Calculated properties

With HSE06, we obtain for V3CrMo (Cmcm) an E$_{form}$ of 0.13 eV atom⁻¹.
Experiment gives unstrained LiNbO3 (R3c) a volume of 10.61 Å³/atom (293 K, diffraction). Calculations on rhombohedral LiNbO$_{3}$ (R3c, #161) (uniaxial [0001] strain of +2.4%) with PBEsol yield an atomic volume of 10.6 Å³/atom.
With PBEsol, we obtain for Pt$_{5}$Au intermetallic (P4/mmm, #123) (P = 10 GPa) (remark: without LO-TO splitting) a highest phonon wavenumber at q = 0 (without LO–TO splitting) of 208 1/cm.
Calculations on Mg$_{4}$ZnS$_{2}$SeTe$_{2}$ (Cm, #8) with r2SCAN yield a mean bond length at the Zn site for 4-fold coordination of 2.474 Å and a mean bond length at the Mg site for 4-fold coordination of 2.626 Å.
Experiment gives AuSn (P63/mmc) a volume of 22.35 Å³/atom (diffraction). With PBEsol, we obtain for AuSn intermetallic (P2/m, #10) an atomic volume of 21.1 Å³/atom.
With PBEsol, we obtain for K$_{2}$AlF$_{6}$ (potassium aluminum fluoride) (P$\bar{3}$m1, #164) an atomic volume of 13.9 Å³/atom.
Experiment gives Fe0.3333Co0.3333Ni0.3333 (alloy, Fm-3m) a saturation moment per atom of 1.7 μB (5 K, SQUID magnetometry). Calculations on FeCoNi (I4mm) with mBEEF yield a net spin moment of 1.75 μB per atom.
Calculations on LiRhPdZn intermetallic (F$\bar{4}$3m, #216) with LDA (VWN) yield an average DOS within approximately ±0.2 eV of the Fermi level of 0.535 states/eV per atom and a mean magnitude of the group velocity on the Fermi surface of 5.306 10⁵ m/s.
With HSE06, we obtain for SrCa$_{2}$Ga$_{3}$ intermetallic (P4/mmm, #123) an E$_{form}$ of -0.37 eV atom⁻¹.
With r²SCAN+rVV10, we obtain for HfVS$_{2}$Se$_{2}$ (C2/m, #12) (remark: without LO-TO splitting) a highest phonon wavenumber at q = 0 (without LO–TO splitting) of 336 1/cm.
With B3PW91, we obtain for In2Si2S3O3 (P1) (+1% uniaxial strain along [001]) a computed direct gap E$_{g}$,dir of 3.265 eV.
With PET-MAD-S 1.6 (machine-learned potential), we obtain for PbGe$_{3}$ (lead germanide) (R3m, #160) (at the lattice parameters of SnGe$_{3}$) a min. optical phonon freq. at Γ (imag. as negative) of 22.81 1/cm.
Calculations on TaTi$_{5}$C$_{3}$ (tantalum titanium carbide) (P31m, #157) with LDA (remark: doubtful: it includes the strain energy of another functional's geometry) yield an E$_{form}$ of -0.65 eV atom⁻¹.
Calculations on Hf$_{4}$Ir$_{4}$Bi$_{3}$Sb (hafnium iridium bismuth antimonide) (P$\bar{4}$3m, #215) with r²SCANh yield an atomic volume of 21.5 Å³/atom.
Calculations on B19 WIr (Pmma, #51) (+0.75% (100) biaxial strain) with HSE06 yield a computed energy gap of 0.00 eV.
With PBEsol, we obtain for hR24-WB3 (R-3m) a min. optical phonon freq. at Γ (imag. as negative) of 190.5 1/cm.